Relaxed structures from a DFT study of Ru on Pb's site in PbSe (Fm-3m)

They can include metastable forms and reference structures, such as a clean host or a free molecule. Learned potentials proposed many of the starting structures, and made any amorphous part.

A periodic cell (Pb26RuSe27, charge +1, net moment 1 μB), relaxed in HSE06:
54
Lattice="9.2109 0 -9.2109 0 9.2109 -9.2109 9.2109 9.2109 0" pbc="T T T"
Pb 12.269 12.27 -18.378
Se 9.181 9.196 -15.898
Pb 9.265 12.27 -15.375
Se 12.243 12.259 -15.395
Se 15.323 15.352 -15.418
Pb 6.196 9.217 -15.333
Pb 15.403 12.303 -15.316
Pb 12.342 15.35 -15.302
Se 9.161 6.146 -12.307
Se 6.09 9.188 -12.334
Se 12.218 9.195 -12.306
Se 9.166 12.22 -12.308
Se 15.305 12.234 -12.332
Se 12.219 15.353 -12.314
Pb 9.254 3.062 -12.166
Pb 6.193 6.135 -12.239
Pb 3.099 9.217 -12.237
Pb 9.261 9.233 -12.236
Pb 6.189 12.291 -12.243
Pb 12.328 12.305 -12.241
Pb 9.257 15.371 -12.198
Se 9.174 2.525 -9.255
Se 6.122 6.144 -9.266
Se 6.12 12.216 -9.261
Se 9.164 15.753 -9.264
Pb 6.264 3.061 -9.178
Pb 3.088 6.181 -9.17
Se 12.204 6.163 -9.247
Pb 9.268 6.269 -9.161
Se 2.525 9.195 -9.248
Pb 6.201 9.231 -9.173
Se 9.229 9.242 -9.204
Pb 12.349 9.234 -9.196
Se 15.777 9.178 -9.245
Se 12.195 12.246 -9.242
Pb 9.265 12.477 -9.165
Pb 6.233 15.369 -9.175
Se 6.117 3.029 -6.205
Se 3.027 6.15 -6.189
Se 9.18 6.165 -6.224
Se 6.122 9.194 -6.207
Se 12.242 9.206 -6.186
Se 9.185 12.248 -6.231
Pb 3.13 3.097 -6.093
Pb 6.196 6.134 -6.105
Pb 0.052 6.182 -6.131
Pb 3.083 9.226 -6.142
Pb 9.238 9.236 -6.09
Se 3.01 3.03 -3.099
Se 6.088 6.134 -3.127
Pb 3.117 6.133 -3.026
Pb 6.207 9.211 -3.017
Se 9.182 9.18 -2.646
Ru 9.174 9.183 -0.041

A periodic cell (Pb26RuSe27, charge -4), relaxed in HSE06:
54
Lattice="9.2109 0 -9.2109 0 9.2109 -9.2109 9.2109 9.2109 0" pbc="T T T"
Pb 12.223 9.174 -15.364
Se 12.271 12.269 -15.416
Pb 9.233 6.218 -15.311
Pb 9.216 12.28 -15.328
Se 15.356 15.342 -15.333
Se 9.19 9.257 -15.217
Se 12.48 15.18 -12.467
Pb 6.244 6.131 -12.271
Se 9.274 6.073 -12.284
Se 6.222 9.222 -12.286
Pb 9.19 9.238 -12.278
Se 12.349 9.159 -12.348
Pb 12.281 12.206 -12.28
Se 15.421 12.28 -12.273
Pb 15.353 9.18 -12.217
Se 9.273 12.23 -12.234
Pb 6.191 12.272 -12.242
Pb 9.293 3.05 -12.149
Pb 12.086 18.235 -12.095
Pb 9.408 15.583 -12.045
Ru 10.149 17.59 -10.19
Pb 12.027 15.578 -9.439
Pb 12.152 3.029 -9.284
Se 12.289 6.062 -9.26
Se 12.236 12.225 -9.274
Se 6.168 6.136 -9.183
Pb 9.155 6.103 -9.166
Pb 15.31 6.214 -9.231
Pb 6.099 9.217 -9.238
Pb 12.272 9.229 -9.197
Se 15.204 9.243 -9.184
Se 6.088 12.311 -9.193
Pb 9.198 12.334 -9.186
Pb 15.331 12.275 -9.2
Se 9.124 3.154 -9.127
Se 3.013 9.26 -9.104
Se 9.065 9.345 -9.081
Se 9.101 15.514 -9.102
Se 3.078 6.114 -6.162
Pb 12.259 6.127 -6.248
Pb 6.148 6.18 -6.151
Se 9.207 6.15 -6.172
Se 12.291 9.208 -6.223
Pb 12.256 12.264 -6.182
Pb 6.151 0.012 -6.145
Se 6.118 3.102 -6.115
Se 6.108 9.23 -6.106
Pb 9.24 9.227 -6.118
Pb 6.144 12.276 -6.137
Se 9.19 12.327 -6.09
Se 3.147 3.04 -3.146
Pb 3.119 6.109 -3.123
Se 6.17 6.129 -3.05
Se 9.1 9.275 -3.05

A periodic cell (Pb26RuSe27, charge -4), relaxed in HSE06:
54
Lattice="9.2109 0 -9.2109 0 9.2109 -9.2109 9.2109 9.2109 0" pbc="T T T"
Pb 12.222 9.193 -15.362
Se 12.273 12.277 -15.401
Pb 9.225 6.208 -15.305
Pb 9.214 12.279 -15.328
Se 15.345 15.35 -15.326
Se 9.189 9.241 -15.233
Se 12.353 9.149 -12.352
Se 12.44 15.209 -12.429
Pb 6.233 6.129 -12.276
Se 9.284 6.097 -12.269
Se 6.215 9.207 -12.286
Pb 9.184 9.252 -12.296
Pb 12.287 12.205 -12.287
Se 15.395 12.291 -12.267
Pb 9.272 3.084 -12.167
Pb 15.353 9.197 -12.216
Se 9.262 12.242 -12.236
Pb 6.188 12.274 -12.242
Pb 9.376 15.557 -12.062
Pb 12.128 18.23 -12.135
Ru 10.138 17.638 -10.185
Pb 12.052 15.545 -9.399
Pb 12.168 3.069 -9.267
Se 12.275 6.088 -9.267
Se 12.235 12.239 -9.265
Se 6.147 6.146 -9.184
Pb 9.147 6.084 -9.159
Pb 15.3 6.202 -9.233
Pb 6.109 9.22 -9.234
Pb 12.291 9.247 -9.184
Se 15.223 9.226 -9.183
Se 6.089 12.313 -9.193
Pb 9.193 12.308 -9.186
Pb 15.334 12.275 -9.198
Se 9.145 3.144 -9.145
Se 3.031 9.254 -9.113
Se 9.077 9.306 -9.093
Se 9.118 15.483 -9.105
Pb 6.162 0.017 -6.154
Se 3.074 6.126 -6.18
Pb 12.257 6.123 -6.243
Pb 6.147 6.171 -6.155
Se 12.289 9.189 -6.213
Pb 12.256 12.268 -6.176
Se 6.12 3.098 -6.119
Se 9.203 6.155 -6.148
Se 6.103 9.218 -6.1
Pb 9.236 9.229 -6.131
Pb 6.148 12.276 -6.135
Se 9.196 12.326 -6.096
Se 3.125 3.02 -3.122
Pb 3.13 6.082 -3.136
Se 6.196 6.138 -3.051
Se 9.105 9.277 -3.067

A periodic cell (Pb26RuSe27, charge -3, net moment 1 μB), relaxed in HSE06:
54
Lattice="9.2109 0 -9.2109 0 9.2109 -9.2109 9.2109 9.2109 0" pbc="T T T"
Se 12.267 12.271 -15.384
Pb 9.221 6.201 -15.312
Se 9.204 9.235 -15.257
Pb 12.232 9.201 -15.343
Pb 9.211 12.274 -15.349
Se 15.343 15.366 -15.335
Se 12.396 15.236 -12.395
Pb 6.216 6.128 -12.275
Se 9.265 6.131 -12.277
Se 12.326 9.146 -12.328
Se 6.175 9.198 -12.284
Pb 9.177 9.261 -12.311
Pb 12.289 12.206 -12.288
Se 15.383 12.283 -12.275
Pb 9.258 3.107 -12.189
Pb 15.338 9.201 -12.231
Pb 6.177 12.273 -12.239
Se 9.25 12.29 -12.244
Pb 9.336 15.503 -12.133
Pb 12.14 18.268 -12.144
Ru 10.077 17.586 -10.061
Pb 12.118 15.491 -9.353
Pb 12.192 3.098 -9.253
Se 12.276 6.119 -9.26
Se 12.243 12.274 -9.256
Pb 6.141 3.06 -9.2
Se 9.162 3.158 -9.162
Pb 9.16 6.091 -9.168
Se 6.149 6.154 -9.195
Pb 15.304 6.197 -9.219
Pb 6.153 9.226 -9.231
Se 15.251 9.224 -9.206
Pb 12.311 9.258 -9.179
Se 6.105 12.312 -9.198
Pb 9.2 12.275 -9.195
Se 3.044 9.269 -9.146
Se 9.116 9.289 -9.122
Se 9.124 15.4 -9.131
Pb 6.159 0.022 -6.155
Se 3.065 6.135 -6.176
Pb 12.265 6.125 -6.224
Pb 6.149 6.163 -6.152
Pb 9.234 9.233 -6.159
Se 12.284 9.182 -6.176
Pb 12.249 12.267 -6.172
Se 6.117 3.086 -6.124
Se 9.203 6.157 -6.149
Se 6.113 9.212 -6.112
Pb 6.145 12.277 -6.138
Se 9.189 12.32 -6.104
Se 3.104 3.02 -3.105
Pb 3.117 6.089 -3.121
Se 6.18 6.144 -3.056
Se 9.144 9.267 -3.043

A periodic cell (Pb26RuSe27, charge -2), relaxed in HSE06:
54
Lattice="9.2109 0 -9.2109 0 9.2109 -9.2109 9.2109 9.2109 0" pbc="T T T"
Pb 12.106 12.087 -18.169
Se 9.325 9.144 -15.783
Pb 9.468 12.086 -15.527
Pb 6.308 9.234 -15.378
Se 15.336 15.347 -15.375
Pb 12.362 15.381 -15.272
Se 12.409 12.325 -15.224
Se 9.182 6.14 -12.4
Se 6.067 9.183 -12.349
Pb 9.248 9.234 -12.258
Se 12.24 9.18 -12.283
Se 15.314 12.246 -12.315
Se 9.174 12.285 -12.26
Se 12.253 15.349 -12.294
Pb 6.232 6.12 -12.193
Pb 12.313 6.111 -12.157
Pb 6.21 12.273 -12.215
Pb 12.318 12.274 -12.19
Pb 9.278 15.318 -12.226
Pb 3.05 9.234 -12.12
Se 8.919 3.282 -9.501
Se 9.047 9.207 -9.376
Pb 9.161 12.359 -9.262
Se 9.124 15.3 -9.298
Se 6.02 6.142 -9.237
Se 12.185 6.134 -9.215
Pb 9.245 6.219 -9.174
Pb 6.167 9.232 -9.178
Se 15.19 9.172 -9.218
Se 6.162 12.286 -9.245
Se 12.223 12.296 -9.194
Se 2.641 9.149 -9.095
Pb 12.317 9.167 -9.134
Pb 15.237 12.218 -9.148
Pb 6.197 15.317 -9.145
Pb 12.199 15.329 -9.109
Ru 9.818 1.312 -8.602
Se 6.143 3.04 -6.163
Pb 0.105 6.116 -6.22
Se 9.204 6.128 -6.233
Se 6.135 9.177 -6.176
Se 9.224 12.292 -6.197
Pb 3.157 3.043 -6.056
Se 3.072 6.117 -6.136
Pb 6.266 6.109 -6.112
Pb 3.157 9.196 -6.056
Pb 9.29 9.167 -6.106
Se 12.296 9.192 -6.123
Pb 6.235 12.273 -6.106
Se 9.201 9.17 -3.231
Pb 9.279 12.22 -3.184
Se 3.045 3.042 -3.065
Se 6.099 6.145 -3.107
Pb 6.269 9.205 -2.95

A periodic cell (Pb26RuSe27, charge -2, net moment 2 μB), relaxed in HSE06 with forces of up to 0.22 eV/Å left:
54
Lattice="9.2109 0 -9.2109 0 9.2109 -9.2109 9.2109 9.2109 0" pbc="T T T"
Pb 12.105 12.093 -18.249
Ru 9.837 10.382 -17.792
Se 9.242 9.142 -15.543
Pb 9.387 12.092 -15.527
Pb 6.268 9.207 -15.353
Se 15.31 15.337 -15.385
Se 12.352 12.297 -15.279
Pb 12.355 15.342 -15.279
Se 9.17 6.136 -12.388
Se 6.078 9.185 -12.338
Pb 9.241 9.229 -12.272
Se 12.248 9.183 -12.327
Se 9.177 12.293 -12.294
Se 15.311 12.265 -12.317
Se 12.244 15.338 -12.319
Pb 6.222 6.122 -12.202
Pb 12.327 6.121 -12.175
Pb 3.073 9.209 -12.157
Pb 6.22 12.275 -12.205
Pb 12.317 12.259 -12.204
Pb 9.278 15.341 -12.2
Se 8.977 3.259 -9.444
Se 9.099 9.229 -9.323
Se 9.131 15.34 -9.29
Se 6.033 6.138 -9.248
Se 12.199 6.161 -9.233
Pb 9.26 6.262 -9.162
Se 2.881 9.146 -9.178
Pb 6.151 9.227 -9.185
Se 15.245 9.181 -9.229
Se 6.127 12.293 -9.241
Se 12.215 12.301 -9.222
Pb 9.18 12.367 -9.242
Pb 3.031 6.107 -9.121
Pb 12.33 9.189 -9.141
Pb 15.284 12.236 -9.146
Pb 6.223 15.339 -9.147
Se 6.117 3.042 -6.166
Pb 0.093 6.105 -6.178
Se 3.043 6.112 -6.166
Se 9.186 6.157 -6.221
Se 6.091 9.181 -6.168
Se 12.259 9.182 -6.159
Se 9.196 12.298 -6.207
Pb 3.139 3.03 -6.074
Pb 6.249 6.118 -6.097
Pb 3.137 9.2 -6.077
Pb 9.283 9.188 -6.094
Pb 6.22 12.257 -6.108
Se 9.189 9.18 -3.176
Se 3.041 3.043 -3.09
Se 6.094 6.136 -3.112
Pb 9.279 12.241 -3.138
Pb 6.261 9.212 -2.957

A periodic cell (Pb26RuSe27, charge -1, net moment 1 μB), relaxed in HSE06:
54
Lattice="9.2109 0 -9.2109 0 9.2109 -9.2109 9.2109 9.2109 0" pbc="T T T"
Pb 12.298 12.297 -18.374
Pb 9.244 12.224 -15.416
Se 15.342 15.349 -15.365
Se 9.202 9.219 -15.274
Pb 12.277 9.219 -15.261
Se 12.262 12.298 -15.326
Pb 12.315 15.378 -15.303
Pb 9.123 9.215 -12.364
Se 9.169 6.132 -12.318
Pb 6.121 6.165 -12.284
Se 6.072 9.216 -12.277
Pb 15.254 9.216 -12.278
Se 9.171 12.292 -12.313
Se 15.307 12.294 -12.28
Pb 18.391 12.289 -12.274
Se 12.241 15.358 -12.263
Pb 12.253 6.146 -12.225
Se 12.219 9.218 -12.23
Pb 12.248 12.293 -12.23
Se 9.329 2.412 -9.334
Se 9.32 16.029 -9.343
Pb 6.237 3.007 -9.228
Pb 3.087 6.143 -9.156
Se 6.166 6.139 -9.23
Se 12.287 6.144 -9.191
Pb 9.22 6.219 -9.183
Pb 6.134 9.213 -9.248
Se 15.26 9.213 -9.216
Pb 9.209 12.186 -9.191
Se 6.17 12.287 -9.233
Se 12.29 12.295 -9.189
Pb 6.254 15.428 -9.22
Se 9.112 9.208 -9.122
Pb 12.354 9.215 -9.123
Se 2.989 9.222 -9.046
Pb 6.164 0.006 -6.159
Se 6.131 3.082 -6.156
Se 9.209 6.145 -6.19
Pb 0.039 6.211 -6.199
Se 9.209 12.291 -6.189
Pb 3.098 3.061 -6.099
Se 3.051 6.137 -6.117
Pb 6.173 6.167 -6.14
Se 6.103 9.217 -6.119
Pb 9.247 9.215 -6.139
Se 12.262 9.218 -6.078
Pb 6.167 12.269 -6.149
Pb 6.115 3.058 -3.079
Se 6.095 6.135 -3.07
Pb 9.189 6.143 -3.057
Se 3.03 3.076 -3.049
Se 9.034 9.215 -3.006
Pb 2.897 0.007 -2.894
Ru 9.822 9.22 -0.63

A periodic cell (Pb26RuSe27, charge -1, net moment 3 μB), relaxed in HSE06:
54
Lattice="9.2109 0 -9.2109 0 9.2109 -9.2109 9.2109 9.2109 0" pbc="T T T"
Pb 12.274 12.284 -18.374
Pb 6.18 9.218 -15.378
Pb 9.237 12.22 -15.424
Se 15.326 15.348 -15.357
Se 9.189 9.218 -15.292
Pb 12.27 9.219 -15.293
Se 12.253 12.299 -15.338
Pb 12.299 15.38 -15.312
Pb 9.149 9.216 -12.367
Se 9.174 6.127 -12.281
Pb 6.141 6.165 -12.261
Se 6.1 9.215 -12.283
Se 12.248 9.216 -12.264
Pb 15.294 9.217 -12.266
Pb 6.135 12.268 -12.265
Se 9.175 12.299 -12.277
Se 15.311 12.297 -12.279
Se 12.228 15.351 -12.258
Pb 9.189 3.062 -12.242
Pb 12.264 6.155 -12.226
Pb 12.259 12.282 -12.232
Pb 9.194 15.365 -12.232
Se 9.239 2.548 -9.257
Pb 6.159 9.215 -9.251
Se 9.236 15.894 -9.261
Pb 6.248 2.999 -9.212
Se 6.138 6.128 -9.212
Se 12.238 6.135 -9.2
Pb 3.07 6.156 -9.158
Pb 9.222 6.2 -9.191
Se 9.165 9.214 -9.181
Se 15.272 9.214 -9.204
Pb 9.219 12.222 -9.194
Se 6.142 12.295 -9.211
Se 12.242 12.297 -9.199
Pb 6.263 15.434 -9.209
Se 3.096 9.219 -9.085
Pb 12.359 9.217 -9.146
Se 9.185 6.136 -6.176
Pb 0.03 6.217 -6.203
Pb 9.259 9.218 -6.162
Se 9.186 12.298 -6.174
Pb 3.086 3.059 -6.107
Se 6.117 3.082 -6.144
Se 3.041 6.133 -6.129
Pb 6.169 6.167 -6.128
Se 6.088 9.216 -6.108
Se 12.267 9.217 -6.113
Pb 6.162 12.269 -6.136
Se 6.097 6.132 -3.069
Se 9.069 9.213 -3.116
Se 3.019 3.08 -3.045
Pb 2.907 0.007 -2.898
Ru 9.871 9.22 -0.677

A periodic cell (Pb26RuSe27, charge +3, net moment 3 μB), relaxed in DD-RSH-CAM:
54
Lattice="9.2109 0 -9.2109 0 9.2109 -9.2109 9.2109 9.2109 0" pbc="T T T"
Se 9.209 9.204 -15.853
Se 12.287 12.276 -15.353
Se 15.384 15.367 -15.397
Pb 6.133 9.211 -15.342
Pb 15.346 12.3 -15.349
Pb 12.31 15.343 -15.331
Se 9.188 6.15 -12.26
Pb 3.089 9.211 -12.297
Se 6.145 9.202 -12.283
Pb 9.234 9.217 -12.295
Se 12.26 9.21 -12.269
Se 9.195 12.26 -12.26
Pb 12.293 12.302 -12.296
Se 15.353 12.263 -12.289
Pb 15.35 15.341 -12.289
Se 12.241 15.368 -12.256
Pb 9.223 15.384 -12.245
Se 9.207 2.537 -9.224
Se 6.17 6.149 -9.24
Pb 3.066 6.162 -9.204
Pb 9.227 6.212 -9.201
Se 12.249 6.157 -9.203
Se 2.575 9.204 -9.224
Pb 6.133 9.216 -9.195
Se 9.214 9.219 -9.215
Pb 12.298 9.213 -9.231
Se 15.846 9.208 -9.218
Pb 9.209 12.242 -9.219
Se 6.169 12.262 -9.234
Se 12.252 12.27 -9.197
Pb 15.374 12.263 -9.221
Pb 6.183 15.382 -9.207
Se 9.213 15.879 -9.218
Pb 9.212 3.037 -6.183
Se 6.177 3.051 -6.181
Pb 0.015 6.164 -6.152
Se 3.067 6.154 -6.151
Se 9.224 6.157 -6.179
Pb 3.056 9.211 -6.163
Se 6.16 9.21 -6.167
Se 12.277 9.218 -6.154
Se 9.232 12.27 -6.175
Pb 3.086 3.083 -6.134
Pb 6.142 6.122 -6.131
Pb 9.196 9.213 -6.127
Pb 6.124 3.08 -3.093
Pb 3.088 6.122 -3.077
Se 6.133 6.142 -3.086
Pb 6.159 9.211 -3.057
Pb 9.21 12.263 -3.055
Se 3.036 3.051 -3.041
Se 9.212 9.209 -2.581
Pb 3.037 3.04 -0.008
Ru 9.211 9.212 -0.005

A periodic cell (Pb26RuSe27, charge +2, net moment 2 μB), relaxed in DD-RSH-CAM:
54
Lattice="9.2109 0 -9.2109 0 9.2109 -9.2109 9.2109 9.2109 0" pbc="T T T"
Se 9.201 9.212 -15.859
Se 12.29 12.268 -15.353
Se 15.377 15.371 -15.391
Pb 6.133 9.211 -15.339
Pb 15.347 12.303 -15.347
Pb 12.298 15.333 -15.344
Se 9.192 6.162 -12.26
Se 6.14 9.203 -12.286
Pb 9.234 9.216 -12.287
Se 12.261 9.209 -12.27
Se 9.198 12.248 -12.252
Pb 12.289 12.3 -12.295
Se 15.349 12.255 -12.287
Pb 15.352 15.328 -12.289
Se 12.249 15.369 -12.264
Pb 9.215 3.058 -12.249
Pb 9.222 15.37 -12.242
Se 9.21 2.538 -9.212
Pb 6.177 3.06 -9.211
Pb 12.245 3.055 -9.221
Se 6.168 6.158 -9.236
Pb 9.225 6.203 -9.204
Se 12.248 6.165 -9.208
Se 2.579 9.21 -9.224
Pb 6.138 9.215 -9.195
Se 9.212 9.223 -9.212
Pb 12.288 9.213 -9.233
Se 15.854 9.209 -9.206
Se 6.175 12.251 -9.229
Pb 9.211 12.278 -9.22
Se 12.252 12.261 -9.2
Pb 6.184 15.369 -9.206
Pb 12.259 15.369 -9.215
Se 9.207 15.854 -9.218
Se 6.174 3.047 -6.175
Pb 9.211 3.057 -6.182
Se 9.223 6.171 -6.185
Pb 3.058 9.213 -6.157
Se 6.164 9.209 -6.17
Se 12.281 9.215 -6.152
Se 9.23 12.255 -6.18
Pb 9.218 15.367 -6.169
Pb 3.083 3.094 -6.136
Pb 6.144 6.119 -6.133
Se 3.072 6.163 -6.149
Pb 9.199 9.212 -6.127
Pb 6.135 3.089 -3.084
Pb 3.082 6.122 -3.077
Se 6.13 6.151 -3.085
Pb 6.159 9.209 -3.059
Pb 12.294 9.21 -3.086
Se 3.045 3.049 -3.046
Se 9.216 9.207 -2.596
Ru 9.215 9.202 -0.014

A periodic cell (Pb26RuSe27), relaxed in DD-RSH-CAM:
54
Lattice="9.2109 0 -9.2109 0 9.2109 -9.2109 9.2109 9.2109 0" pbc="T T T"
Pb 12.271 12.249 -18.364
Se 9.198 9.194 -15.872
Pb 6.257 9.216 -15.35
Pb 9.279 12.249 -15.372
Se 12.241 12.27 -15.397
Se 15.319 15.342 -15.428
Pb 9.278 6.212 -15.324
Pb 12.344 15.368 -15.3
Se 9.148 6.138 -12.307
Se 6.08 9.187 -12.344
Se 12.187 9.19 -12.308
Se 9.153 12.227 -12.316
Se 15.289 12.243 -12.348
Se 12.209 15.343 -12.318
Pb 12.323 6.145 -12.23
Pb 6.194 6.151 -12.237
Pb 3.083 9.218 -12.175
Pb 9.251 9.236 -12.211
Pb 6.192 12.278 -12.24
Pb 12.324 12.29 -12.226
Pb 9.253 15.387 -12.19
Pb 9.253 3.054 -12.142
Se 9.173 2.519 -9.256
Se 6.121 6.138 -9.278
Se 12.206 6.15 -9.255
Se 15.666 9.18 -9.28
Se 6.112 12.224 -9.274
Se 9.16 15.728 -9.267
Pb 6.288 3.052 -9.18
Pb 3.105 6.211 -9.153
Se 2.557 9.193 -9.23
Pb 6.222 9.233 -9.182
Se 9.218 9.248 -9.214
Pb 12.429 9.235 -9.179
Se 12.2 12.255 -9.249
Pb 6.239 15.386 -9.178
Pb 9.28 6.311 -9.148
Pb 9.281 12.505 -9.148
Se 6.109 3.03 -6.216
Se 3.024 6.13 -6.191
Se 9.171 6.152 -6.219
Se 6.12 9.189 -6.237
Se 12.22 9.201 -6.207
Se 9.177 12.258 -6.225
Pb 3.129 3.071 -6.093
Pb 6.202 6.144 -6.108
Pb 3.086 9.219 -6.137
Pb 6.206 12.289 -6.108
Pb 9.253 9.236 -5.999
Se 2.999 3.031 -3.107
Se 6.076 6.124 -3.139
Pb 6.196 9.212 -3.024
Se 9.146 9.182 -2.765
Ru 9.182 9.183 -0.035

A periodic cell (Pb26RuSe27, charge -1, net moment 3 μB), relaxed in DD-RSH-CAM:
54
Lattice="9.2109 0 -9.2109 0 9.2109 -9.2109 9.2109 9.2109 0" pbc="T T T"
Pb 12.282 12.287 -18.382
Pb 6.173 9.217 -15.375
Se 9.198 9.217 -15.295
Pb 12.277 9.22 -15.304
Se 12.256 12.3 -15.327
Se 15.328 15.347 -15.345
Pb 12.289 15.379 -15.32
Pb 9.147 9.214 -12.352
Se 9.175 6.135 -12.268
Pb 6.13 6.164 -12.268
Se 6.091 9.215 -12.276
Se 12.255 9.217 -12.265
Pb 15.305 9.216 -12.273
Pb 6.128 12.268 -12.27
Se 9.175 12.292 -12.266
Se 15.312 12.298 -12.272
Pb 18.397 12.278 -12.266
Se 12.237 15.356 -12.254
Pb 12.254 6.153 -12.235
Pb 12.252 12.284 -12.238
Se 9.23 2.627 -9.242
Pb 6.246 3.01 -9.209
Se 6.148 6.135 -9.211
Se 12.247 6.141 -9.189
Pb 3.069 6.154 -9.17
Pb 9.227 6.169 -9.213
Pb 6.158 9.213 -9.242
Se 9.166 9.21 -9.178
Se 15.282 9.213 -9.206
Pb 9.228 12.228 -9.213
Se 6.149 12.287 -9.211
Se 12.247 12.291 -9.19
Pb 6.258 15.422 -9.207
Se 9.23 15.835 -9.245
Se 3.118 9.219 -9.097
Pb 12.348 9.216 -9.145
Pb 9.225 3.017 -6.229
Se 9.196 6.142 -6.167
Pb 9.248 9.216 -6.162
Se 9.196 12.294 -6.169
Pb 9.227 15.421 -6.229
Pb 3.077 3.059 -6.112
Se 6.118 3.085 -6.134
Se 3.046 6.133 -6.117
Pb 6.165 6.166 -6.14
Se 6.094 9.216 -6.106
Se 12.266 9.217 -6.1
Pb 6.159 12.269 -6.145
Se 6.1 6.133 -3.06
Se 9.088 9.213 -3.128
Se 3.028 3.077 -3.043
Pb 9.189 6.148 -3.044
Pb 2.917 0.008 -2.912
Ru 0.611 0.017 -0.62

A periodic cell (Pb26RuSe27, charge -2, net moment 2 μB), relaxed in DD-RSH-CAM:
54
Lattice="9.2109 0 -9.2109 0 9.2109 -9.2109 9.2109 9.2109 0" pbc="T T T"
Pb 12.139 12.124 -18.28
Ru 9.989 10.125 -17.642
Pb 9.357 12.122 -15.496
Se 9.159 9.131 -15.391
Pb 12.187 9.316 -15.445
Se 15.313 15.358 -15.382
Se 12.351 12.39 -15.281
Pb 12.323 15.408 -15.311
Se 9.177 6.109 -12.349
Se 6.107 9.197 -12.311
Pb 9.223 9.216 -12.252
Se 12.272 9.223 -12.309
Se 9.2 12.275 -12.29
Se 15.332 12.274 -12.298
Se 12.249 15.359 -12.318
Pb 6.201 6.137 -12.223
Pb 12.316 6.157 -12.215
Pb 6.194 12.268 -12.231
Pb 12.309 12.272 -12.222
Pb 9.264 15.362 -12.208
Se 9.077 3.102 -9.343
Se 3.033 9.133 -9.261
Se 9.146 9.164 -9.275
Se 9.157 15.284 -9.264
Se 6.072 6.11 -9.243
Se 12.223 6.129 -9.242
Pb 9.253 6.175 -9.171
Pb 6.171 9.215 -9.2
Pb 12.316 9.183 -9.21
Se 15.265 9.179 -9.235
Pb 15.331 12.22 -9.166
Se 6.131 12.274 -9.22
Pb 9.191 12.335 -9.232
Se 12.254 12.289 -9.222
Pb 12.256 15.319 -9.156
Pb 6.213 15.361 -9.159
Se 6.122 3.079 -6.157
Pb 0.057 6.107 -6.163
Se 9.178 6.127 -6.197
Se 3.029 6.17 -6.18
Se 12.27 9.248 -6.15
Pb 15.35 9.227 -6.173
Se 9.199 12.288 -6.167
Pb 3.116 3.093 -6.098
Pb 6.208 6.154 -6.107
Se 6.111 9.221 -6.147
Pb 9.213 9.182 -6.107
Pb 6.202 12.27 -6.114
Se 9.184 9.179 -3.155
Se 3.053 3.082 -3.088
Se 6.102 6.132 -3.105
Pb 12.25 9.229 -3.073
Pb 9.259 12.224 -3.092
Pb 6.202 9.214 -3.013

A periodic cell (Pb26RuSe27, charge +1, net moment 1 μB), relaxed in DD-RSH-CAM:
54
Lattice="9.2109 0 -9.2109 0 9.2109 -9.2109 9.2109 9.2109 0" pbc="T T T"
Pb 12.282 12.265 -18.377
Se 9.188 9.206 -15.871
Pb 9.266 12.266 -15.361
Se 12.251 12.267 -15.388
Se 15.331 15.349 -15.419
Pb 9.259 6.192 -15.334
Pb 6.197 9.216 -15.338
Pb 12.296 9.233 -15.349
Pb 15.402 12.297 -15.313
Pb 12.343 15.357 -15.301
Se 9.161 6.136 -12.303
Se 6.098 9.185 -12.327
Pb 9.253 9.229 -12.251
Se 12.206 9.194 -12.295
Se 9.166 12.228 -12.305
Se 15.308 12.239 -12.329
Pb 6.181 12.284 -12.251
Se 12.218 15.35 -12.308
Pb 9.254 3.049 -12.182
Pb 6.189 6.138 -12.243
Pb 3.092 9.216 -12.237
Pb 12.33 12.299 -12.242
Pb 9.252 15.38 -12.214
Se 6.124 6.133 -9.266
Se 15.759 9.174 -9.254
Se 6.122 12.226 -9.26
Se 9.165 15.774 -9.264
Se 9.183 2.511 -9.246
Pb 6.248 3.047 -9.177
Pb 3.096 6.19 -9.173
Se 12.21 6.155 -9.244
Pb 9.266 6.275 -9.163
Se 2.551 9.204 -9.24
Pb 6.186 9.227 -9.18
Se 9.227 9.248 -9.205
Pb 12.365 9.234 -9.196
Se 12.204 12.256 -9.237
Pb 9.263 12.458 -9.167
Pb 6.218 15.376 -9.18
Se 6.121 3.033 -6.209
Se 3.028 6.146 -6.188
Se 9.183 6.159 -6.219
Se 6.134 9.193 -6.219
Se 12.236 9.207 -6.193
Se 9.191 12.257 -6.224
Pb 3.126 3.094 -6.096
Pb 6.189 6.139 -6.108
Pb 9.238 9.236 -6.073
Se 3.007 3.034 -3.095
Se 6.088 6.128 -3.127
Pb 3.113 6.138 -3.032
Pb 6.192 9.2 -3.033
Se 9.172 9.176 -2.666
Ru 9.179 9.186 -0.036
